TiO (titanium monoxide) (space group #59) by DFT (r2SCAN) -> volume per atom 10.7 Å³ per atom; vs measured: TiO (Fm-3m): volume = 9.89 Å³/atom (diffraction)
aragonite (calcium carbonate) by DFT (r2SCAN) -> ΔEf -2.43 eV per atom; vs measured: formation enthalpy = -1207.4 kJ/mol, or -2.5028 eV/atom (aragonite, 298 K)
As2Te3 (space group Pnn2) by r2SCAN+rVV10 -> bulk modulus B 19 GPa; vs measured: As2Te3 (C2/m): bulk modulus = 24 GPa (powder, high-pressure X-ray diffraction)
Mg4Te2SeS (space group #121) by r2SCAN+rVV10 -> magnetization M 0.00 Bohr magnetons per atom
NaLi2BO3 (space group #11) by DFT (r2SCAN) -> energy relative to competing phases 21 meV/atom
YTeCl (space group #62) by DFT (r2SCAN) -> bulk modulus B 39 GPa
Er5Rh2B8 (space group Immm) by DFT (r2SCAN) -> ΔEf -0.65 eV per atom
rock-salt CsF (space group Fm-3m), (100) surface, against: Si by band alignment (HSE06, as a correction to r2SCAN+rVV10) -> HSE06 conduction-band discontinuity ΔEC at the lowest-energy face with respect to silicon 4.86 eV, HSE06 hole barrier Φh from Si at the lowest-energy surface 1.38 eV, minimum band offset relative to silicon (HSE06) 1.38 eV
Ti7O9 (space group #12) by r2SCAN+U -> ΔEf -2.92 eV per atom
magnesium metasilicate ilmenite, F-for-O substitution by the study of a defect in HSE06 (with r2SCAN's lattice and size correction) -> F donor level below the conduction band minimum (HSE06) 1.26 eV, HSE06 defect acceptor level above the VBM 6.88 eV, deepest defect energy level above the VBM or below the CBM, whichever is closer (DFT-HSE06) 1.26 eV
CuNO3 (copper(I) nitrate) (space group #167), (11-20) surface plane by r2SCAN+U+rVV10 -> γ_surf 0.55 J/m2
BaBPO5 (barium borophosphate) (space group #152) by DFT (r2SCAN) -> magnetization M 0.00 Bohr magnetons per atom
GaSiAs (space group #44) by G0W0 from r2SCAN (with r2SCAN's spin-orbit coupling added) -> calculated lowest direct energy gap at the G0W0 level including spin–orbit interaction 1.43 eV, calculated energy of the minimum direct gap above Eg in G₀W₀ with SO coupling 0.00 eV
CeTe2O6 (space group #14) by DFT (r2SCAN) -> bulk modulus B 34 GPa
2H-niobium disulphide (space group #194) by r2SCAN+rVV10 -> sliding energy barrier 2.29 meV Å⁻², sliding barrier ΔE_slide (larger value if there are two inequivalent gaps) 2.29 meV Å⁻²
Mg4ScHf3N8 (space group #115) by DFT (r2SCAN) -> ΔEf -1.59 eV per atom